Simulation summary

Measurements on Si3N4 (P63/m) find a volume of 10.40 Å³/atom (295 K, diffraction). With PET-OMAD-S (machine-learned potential), we obtain for β-Si<sub>3</sub>N<sub>4</sub> (P6<sub>3</sub>/m, no. 176) (initialized in the P63 phase) an average volume per atom of 10.5 Å³/atom.

Calculations on CsKMgS<sub>2</sub> (P-4m2, no. 115) with LDA yield an average volume per atom of 29.3 Å³/atom.

When NiSe2 (Pa-3) is measured, the volume is 17.67 Å³/atom (diffraction). Calculations on NiSe2 (Pa-3) with PET-OMat-S (machine-learned potential) yield an average volume per atom of 17.5 Å³/atom.

With MACE-MPA-0 (machine-learned potential), we obtain for CuIn<sub>2</sub>GeO<sub>6</sub> (P-6m2, no. 187) an average volume per atom of 12.1 Å³/atom.

When PbSe (Fm-3m) is measured, the volume is 28.71 Å³/atom (diffraction). With PBE, we obtain for clausthalite (PbSe) an average volume per atom of 29.9 Å³/atom.

When Te (P3221) is measured, the volume is 34.00 Å³/atom (diffraction). Calculations on trigonal Te (P3221) with r2SCAN yield an average volume per atom of 35.7 Å³/atom.

Calculations on CuAu-ordered In<sub>0.5</sub>Ga<sub>0.5</sub>P (P-4m2, no. 115) with r2SCAN yield an average volume per atom of 22.9 Å³/atom.

Calculations on La<sub>3</sub>FeAl<sub>2</sub>O<sub>9</sub> (P4/mmm, no. 123) (-2% uniaxial strain parallel to [001]) with PET-OMat-S (machine-learned potential) yield an average volume per atom of 11.1 Å³/atom.

Calculations on In<sub>2</sub>Sn<sub>2</sub>O<sub>7</sub> (Fd-3m, no. 227) with PBE+SOC yield an average volume per atom of 12.7 Å³/atom.

Experiment gives ThFe2 (I4/mmm) a volume of 26.69 Å³/atom (diffraction). With r2SCAN+rVV10, we obtain for ThFe<sub>2</sub> (Fd-3m, no. 227) an average volume per atom of 17.1 Å³/atom.

Experimentally, MoN (P63mc) has a volume of 10.01 Å³/atom (diffraction). With PBE, we obtain for MoN (P6<sub>3</sub>/mmc, no. 194) an average volume per atom of 10.1 Å³/atom.

With LDA, we obtain for Y<sub>3</sub>Pd<sub>4</sub> (R-3, no. 148) (under 2 GPa pressure) an average volume per atom of 19.0 Å³/atom.

With PBE, we obtain for PdNi<sub>3</sub> (Fm-3m, no. 225) (under 12 GPa pressure) an average volume per atom of 11.5 Å³/atom.

Calculations on CuCd (Pm-3m, no. 221) (under biaxial strain of +1% in the (001) plane) with PBEsol yield an average volume per atom of 15.4 Å³/atom.

Calculations on BiSbSeTe<sub>2</sub> (R3m, no. 160) (under 1.5 GPa pressure) with PET-MAD-S 1.6+D3(BJ) (machine-learned potential) yield an average volume per atom of 30.5 Å³/atom.

With PET-OMat-S (machine-learned potential), we obtain for In<sub>3</sub>SbP<sub>2</sub> (I-4m2, no. 119) (under biaxial strain of -1% in the (110) plane) an average volume per atom of 29.3 Å³/atom.